Ca1 Fe1 Ir1 P2 (space group I-4m2) by PBEsol -> formation energy -0.90 eV/atom
MgCd3S3Te (space group Cm), neutral S vacancy (site 4 of 6), 32-atom cell, from the pure elements by r2SCAN+D4 -> formation energy 3.04 eV
Bi1 Br1 Ca1 Se1 Te1 (space group C2/m) by PBEsol -> volume 32.5 Å³/atom
Hf3 S5 Se5 Sn2 (space group P3m1) by rVV10 -> calculated widest gap near the Fermi level 0.321 eV, calculated gap between filled and empty levels 0.321 eV
As1 Ba2 N1 Zn1 (space group P21/m) by HSE06 -> calculated widest gap near the Fermi level 1.339 eV, calculated gap between filled and empty levels 1.339 eV
Al1 Na1 O6 Pb1 Sn1 (space group R3) by LDA -> mean electron effective mass 0.27 m_e
Ba2Se3S (space group P1), As substituting for Se (site 2 of 3), 1 in 18 by HSE06 -> calculated widest gap near the Fermi level 1.073 eV, calculated gap between filled and empty levels 1.073 eV, net spin moment of the cell 1 μB, largest spin moment on one atom 0.297 μB
Ir1 Ru3 (space group Pmmn) by MS-B86bl -> formation energy -0.06 eV/atom
ScAuSi (space group P-6m2) by PET-MAD-S 1.6 (machine-learned potential) -> volume 17.7 Å³/atom; vs experimental value: volume = 17.42 Å³/atom (diffraction)
manganese(II) nitride (space group P4/mmm) by MS1 -> density of states within about 0.4 eV of the Fermi level 0.330 states/eV per atom, largest spin moment on one atom 3.069 μB; vs experimental value: Mn3N2 (I4/mmm): ordered moment = 3.4 μB (for Mn, 11 K, neutron powder diffraction)
La6Te3SeS2 (space group C2/m), (010) surface, 6.4 Å film by vdW-DF -> work function 2.47 eV
Rh3Cu4 (space group I4/mmm) by SevenNet-0 (machine-learned potential) -> shear modulus (Hill average) 40.27 GPa, Young's modulus (Hill average) 112.2 GPa, elastic constant C11 251.0 GPa, elastic constant C12 126.8 GPa, elastic constant C13 156.1 GPa, elastic constant C33 199.5 GPa
Ca1 N6 Sc2 Zr3 (space group P-1), neutral Zr-site vacancy (V_{Zr}) (site 1 of 2), 36-atom host supercell, chemical potentials taken from the elemental phases by PBEsol (remark: doubtful: it relaxed to a cell whose proportions differ from the given one's by over 8%) -> formation energy 6.33 eV
Ni2Cu3Al3 (space group P-62m), In substituting for Al, 1 in 9 by r2SCAN -> lattice constant a 6.504 Å, lattice constant c 2.757 Å, mean distance from the doped site to its 12 nearest neighbours 2.684 Å, change in volume per atom 2.652 %
Fe3 Hf4 Mn1 (space group P4/mmm), (110) slab, 4.4 Å thick layer by r2SCAN -> net magnetic moment 0.71 μB/atom
Ag1 Au2 In2 (space group Pmmn) by OFR2 -> density of states within about 0.2 eV of the Fermi level 0.328 states/eV per atom
In1 N3 Sc1 Y1 (space group P4/nmm) by HSE06 -> lattice constant a 3.328 Å, lattice constant c 13.94 Å, density 6.256 g/cm³, mean distance to the nearest neighbour 2.256 Å, shortest distance between two atoms 2.168 Å
Ir7 Rh3 (space group C2/m), (110) slab, 11.0 Å thick layer by r2SCAN -> work function 5.34 eV
beta-SrCN2 (space group R-3m), (11-20) surface, 3.9 Å film by r2SCAN -> calculated smallest direct gap 3.567 eV
Co1 Fe6 Si1 (space group P4/mmm) by PBEsol+DMFT -> largest lasting moment of a d shell in the paramagnet 2.218 μB, largest instantaneous moment of a d shell 2.536 μB
Ge1 Hf2 Sb1 (space group P63/mmc), Ga-on-Ge substitution (Ga_{Ge}), 1 in every 8 substituted by r2SCAN (remark: doubtful) -> substitution energy 0.90 eV
CeC3O6H3 (space group R3m), neutral O-site vacancy (V_{O}) (3-fold site), 26-atom host supercell, chemical potentials taken from the elemental phases by r2SCAN (remark: doubtful: it includes the strain energy of another functional's geometry) -> formation energy 5.08 eV
Mg2 O8 Sr1 V2 (space group R3m) by HSE06 (remark: doubtful: the cell and its end members may not have kept one structure) -> energy of mixing from Sr3V2O8 and Mg3V2O8 in the R-3m structure 129.3 meV/atom
Ag1 Ca1 F3 (space group R3c), (11-20) slab, 11.9 Å thick layer by HSE06 -> calculated band gap 4.15 eV